DFT results

With r2SCAN, we obtain for tetragonal InCsO₂ [I4̄2d] a mean atomic volume of 21 Å³ per atom.

Calculations on the (001) surface of Ba4Pd11Cd2 [C2/m] with r2SCAN yield a surface energy σ of 0.3 J m⁻².

With VASP (PBEsol), we obtain for WS₂ grown at 1100 °C (anion share 0.6) with Nb at a doping level of 10^20.7 cm⁻³ a log₁₀ of the free-hole density n_h in cm⁻³ of 20.70, an E_A − E_V of 0.110 eV, a log10 of the solubility limit in cm⁻³ of 20.82 and a solute supersaturation Δμ of -0.0946 eV.

Calculations on hexagonal MoZrP (101̄0) [P6̄2m] with PBE yield an electron work function of 3.7 eV.

Calculations on cubic AlLa₃ (211) [Pm3̄m] with r2SCAN+rVV10 yield an electron work function of 2.9 eV.

Calculations on the (101) surface of Li2PbZnO4 [I-4] with r2SCAN+rVV10 (remark: may be polar) yield a surface energy σ of 1.3 J m⁻².

Calculations on Na-doped (10^18 cm⁻³) CuGaSe₂ alloyed with 27% CuGaS₂ and grown at 950 °C with an anion share of 1 and a Cu share of 0.9 with HSE (33% exact exchange) defect energies with mass action yield a decimal logarithm of the compensation charge density in cm⁻³ of 17.39 and a solute supersaturation Δμ of -0.0906 eV.

With r2SCAN, we obtain for monoclinic MoYC [C2/m] a mean atomic volume of 17 Å³ per atom.

Calculations on PbSi2O6 [C2/c] with r2SCAN+rVV10 yield a mean atomic volume of 13 Å³ per atom.

Calculations on orthorhombic BeCuTlSe₂ [Cmme] with r2SCAN+rVV10 yield a calculated density of 7.13 g/cc, an energy above the convex hull of competing phases of 38 meV atom⁻¹ and a cohesion energy of 3.68 eV per atom.

Calculations on a neutral O vacancy in Ba16Mn16O41 [C2/m] with r2SCAN+U yield a vacancy-induced Δμ_tot of 2 Bohr magnetons.

Calculations on tetragonal RhLaP [I4₁md] with r2SCAN yield a magnetic moment of 0.0 μ_B/atom.

Calculations on cubic AlCuIr₂ (210) [Fm3̄m] with r2SCAN yield a surface energy σ of 2.5 J m⁻².

Calculations on orthorhombic NiLaGe [Pnma] with r2SCAN yield a heat of formation of -0.7 eV per atom.

With our DFT code (PBEsol), we obtain for Si: the Si(001) surface with 1 Cl, 3 Ge and 2 Si added, structure b270d0 an energy relative to the starting structure of -0.19 eV.

Calculations on rhombohedral TiKS₂ [R3̄m] with PBE yield a mean atomic volume of 21 Å³ per atom.

When InYBa2Te5 (Cmc21) is measured, the band gap is 1.36 eV (powder, diffuse reflectance). Calculations on orthorhombic InYBa₂Te₅ [Cmc2₁] with HSE06 yield a computed smallest direct band-gap energy E_g,dir of 1.40 eV.

Calculations on orthorhombic HgPd₂Ac₂ (041) [Cmmm] with r2SCAN+rVV10 yield an electron work function of 3.0 eV.

Calculations on CsAuF6 [P3m1] with DD-r2SCANH with spin-orbit coupling yield a minimum direct energy gap less the fundamental gap with the dielectric-dependent hybrid DD-r²SCANH of 0.02 eV.

Calculations on rhombohedral Zr₆BeCl₁₂ [R3̄] with HSE06 yield a computed smallest direct band-gap energy E_g,dir of 1.66 eV.

Calculations on the (0001) surface of osmium strained by −1% and held at 25 °C under a pressure of 10 Pa with VASP (RPBE) (remark: counted from water less hydrogen) yield an O adsorbate energy of 0.13 eV.

With PBEsol, we obtain for trigonal BaNa₄O₃ [P3m1] a computed band gap of 1.8 eV.

Calculations on orthorhombic UBeO₄ [Cmcm] (compare: mixture) with PBE against the same mixture yield a PBE decomposition energy E_d (compound minus competing-phase mixture) of 44 meV atom⁻¹.

With r2SCAN, we obtain for BIBO (BiB₃O₆) a heat of formation of -2.3 eV per atom.

Calculations on HfO₂ in the polar orthorhombic phase after addition of 1 C and 1 Zr and removal of 1 Hf and 2 O (q = +2, structure 62323a) with r2SCAN yield an energy relative to the starting structure of -0.02 eV.

Measurements on GaAsO4 (P3121) find a volume of 13.61 Å³/atom (173 K, diffraction). Calculations on monoclinic GaAsO₄ [P2₁/c] with r2SCAN yield a mean atomic volume of 9 Å³ per atom.

With r2SCAN+rVV10, we obtain for InGaTeO6 [P312] a heat of formation of -1.7 eV per atom.

With r2SCAN, we obtain for the (101) surface of CaIrSi3 [I4mm] a surface energy σ of 1.2 J m⁻².

With PBE, we obtain for Zn3S2F2 [I-4m2] a magnetic moment of 0.0 μ_B/atom.

With r2SCAN, we obtain for cubic InCu₂Nd [Fm3̄m] (remark: 4f levels left out) a computed band gap of 0.0 eV.

Calculations on AcMgI [P-3m1] with vdW-DF-cx yield a magnetic moment of 0.2 μ_B/atom.

With r2SCAN, we obtain for orthorhombic In₂Ni [Cmcm] a computed band gap of 0.0 eV.